{"formula": "monoclinic Na2TlInBr4", "sg": "P2/m", "case": "+3% uniaxial strain along [100]", "xc": "HSE06", "calculated band gap Eg [eV]": 3.32}
{"formula": "trigonal ordered TaTe0.25Se1.75", "sg": "P3m1", "xc": "HSEsol", "calculated band gap Eg [eV]": 0.00}
{"formula": "hexagonal Sr2Zn3Al", "sg": "P-6m2", "xc": "HISS", "calculated band gap Eg [eV]": 0.00}
{"formula": "trigonal SrLaZn3In", "sg": "P3m1", "xc": "WC", "calculated band gap Eg [eV]": 0.00}
{"formula": "tetragonal Al2Se2Te", "sg": "I41md", "case": "-3% uniaxial strain along [100]", "xc": "HSE06", "calculated band gap Eg [eV]": 3.24}
{"formula": "orthorhombic Na2Pd3Se4", "sg": "Fmmm", "xc": "vdW-DF3-opt2", "calculated band gap Eg [eV]": 0.00}
{"formula": "CdI2-type hafnium(IV) sulfide", "xc": "r2SCAN+rVV10", "calculated band gap Eg [eV]": 1.35, "observed": "band gap = 2.0 eV (1T layered)"}
{"formula": "cubic Ti2MoGa", "sg": "Fm-3m", "xc": "PBEsol", "calculated band gap Eg [eV]": 0.00}
{"formula": "monoclinic Ca3WO6 (tricalcium tungstate)", "sg": "C2/m", "xc": "HSE06", "calculated band gap Eg [eV]": 4.65, "observed": "Ca3WO6 (P21/c): band gap = 3.6 eV (powder, diffuse reflectance)"}
{"formula": "SrMgCd5", "sg": "I-4m2", "xc": "PBEsol", "calculated band gap Eg [eV]": 0.00}
{"formula": "orthorhombic GeCu2O4", "sg": "Fddd", "case": "+2% biaxial strain in the (110) plane, other dimensions held", "xc": "HSE06", "calculated band gap Eg [eV]": 3.19}
{"formula": "monoclinic Na3LiSr2O4", "sg": "Cm", "case": "-2% biaxial strain in the (100) plane", "xc": "HSE06", "calculated band gap Eg [eV]": 4.43}